Task: estimate the BEEF-vdW result for Al4GaN2P3 [R3m] (-1.6% biaxial strain in the (10-10) plane).
Answer: volume 16.4 Å3/atom

Task: estimate the SevenNet-0 (machine-learned potential) result for Sr3NiBi2O9 [P-3m1].
Answer: volume 14.5 Å3/atom

Q: What does PET-MAD-S 1.6 (machine-learned potential) give for SrLiSeF [P4/nmm]?
A: The volume is 19.2 Å3/atom.

Task: estimate the hybrid DFT (HSE06) result for InCuPdHf [F-43m].
Answer: volume 16.9 Å3/atom

Q: What does DFT-PBEsol give for SnPtHf6 [P-3]?
A: The volume is 19.9 Å3/atom.

Task: estimate the PET-OMat-S (machine-learned potential) result for CuZnGa2In2O8 [Pm].
Answer: volume 12.1 Å3/atom

Q: What does DFT (r2SCAN) give for SrInCuS2Se [Cmcm]?
A: The volume is 22.1 Å3/atom.

Q: What does PET-MAD-S 1.6 (machine-learned potential) give for CoFeMn2 [Amm2] (+1% biaxial strain in the (001) plane)?
A: The volume is 10.3 Å3/atom.

Task: estimate the DFT (r2SCAN) result for SnBi2ZrO6 [R3].
Answer: volume 15.2 Å3/atom

Task: estimate the DFT (r2SCAN) result for Al12Hf [Fm-3m].
Answer: volume 24.3 Å3/atom

Task: estimate the hybrid DFT (HSE06) result for SrCrFeP2 [I-4m2] (remark: doubtful).
Answer: volume 18.2 Å3/atom

Q: What does r2SCAN+rVV10 give for C12H12Cl12 [P-1]?
A: The volume is 13.7 Å3/atom.

Q: What does PET-OMat-S (machine-learned potential) give for In6Au2Pd [C2/m] (C2/m order)?
A: The volume is 24.0 Å3/atom.

Task: estimate the PET-OMat-S (machine-learned potential) result for MoW3Nb [Fmm2] (at 6 GPa).
Answer: volume 16.1 Å3/atom

Task: estimate the DFT (r2SCAN) result for CuRu2Hf [P4/mmm].
Answer: volume 14.6 Å3/atom

Q: What does PET-OMat-S (machine-learned potential) give for Ba4Zn6TlSiSn8 [I-42m]?
A: The volume is 27.5 Å3/atom.

Task: estimate the SOGGA11 result for GaHf2C [R3m].
Answer: volume 17.0 Å3/atom

Q: What does DFT-PBEsol give for Ta2N [P-31m] (+0.75% biaxial strain in the (0001) plane)?
A: The volume is 13.2 Å3/atom.

Task: estimate the PET-MAD-S 1.6 (machine-learned potential) result for Cu2PtSc2 [I4/mmm].
Answer: volume 16.0 Å3/atom

Q: What does MACE-MPA-0 (machine-learned potential) give for Al2Co3Mo3 [R32]?
A: The volume is 13.3 Å3/atom.

When unstrained Li2SiO3 (Cmc21) is measured, the volume is 9.84 Å³/atom (diffraction).
Q: What does PET-MAD-S 1.6+D3(BJ) (machine-learned potential) give for Li2SiO3 [Cmc21] (+1.2% uniaxial strain along [010])?
A: The volume is 9.6 Å3/atom.

Q: What does vdW-DF3-opt1 give for InAu6O8 [Fm-3m]?
A: The volume is 16.5 Å3/atom.

Task: estimate the DFT (r2SCAN) result for Ta5Nb4 [Fmmm] (-2.25% uniaxial strain along [010]).
Answer: volume 17.9 Å3/atom

Task: estimate the PET-MAD-S 1.6 (machine-learned potential) result for CrV3P4 [Pm] (-1% biaxial strain in the (001) plane).
Answer: volume 12.7 Å3/atom